Computed values

Task: estimate the r²SCAN+rVV10 result for Li3Ca2Cu2As3 [P63/mmc].
Answer: V/N 17.7 A^3/atom

Task: estimate the HSE06 result for the thallium strontium tantalum oxide TlSrTaO4 [Cmcm].
Answer: V/N 14.9 A^3/atom

Task: estimate the r2SCAN result for Gd2Co2Ru3Ga9 intermetallic [I4/mmm].
Answer: V/N 15.7 A^3/atom

Q: What does PBE give for Na3BiO3 [R-3]?
A: The V/N is 20.4 A^3/atom.

Task: estimate the PBEsol result for the manganese tantalum sulfide Mn4TaS8 [R-3m].
Answer: V/N 17.4 A^3/atom

Q: What does r²SCAN+U give for B2BeMnO6 [R-3]?
A: The V/N is 7.7 A^3/atom.

Q: What does r²SCAN+U give for the beryllium chromium fluoride Be2CrF7 [R-3m]?
A: The V/N is 14.8 A^3/atom.

Q: What does r²SCAN+U give for cryolite-type sodium hexafluoroferrate(III)?
A: The V/N is 12.3 A^3/atom.
Experimentally, Na3FeF6 (P21) has a volume of 12.60 Å³/atom (diffraction).